Simulation summary

Task: estimate the HSEsol result for ordered CsHg$_{0.5}$Zn$_{0.5}$F$_3$ (Fm$\bar{3}$m, #225).
Answer: mean atomic volume 16 Å^3/atom

Q: What does DFT-r2SCAN give for Mn$_2$BC (Cmcm, #63)?
A: The mean atomic volume is 8 Å^3/atom.

Task: estimate the DFT-r2SCAN result for La$_2$NiAlI (P$\bar{6}$m2, #187).
Answer: mean atomic volume 29 Å^3/atom

Task: estimate the DFT-r2SCAN result for CuMnVO$_5$ (C2/c, #15).
Answer: mean atomic volume 11 Å^3/atom

Task: estimate the r²SCAN+U result for MoF$_3$ (R$\bar{3}$, #148).
Answer: mean atomic volume 15 Å^3/atom
When MoF3 (Pm-3m) is measured, the volume is 14.81 Å³/atom (diffraction).

Task: estimate the DFT-r2SCAN result for Zr4PtSi4 (C2/m).
Answer: mean atomic volume 17 Å^3/atom

Task: estimate the DFT-PBE result for ZrPdAuSi2 (I-4m2).
Answer: mean atomic volume 17 Å^3/atom

Task: estimate the DFT-r2SCAN result for LiMgB (P6$_3$/mmc, #194).
Answer: mean atomic volume 15 Å^3/atom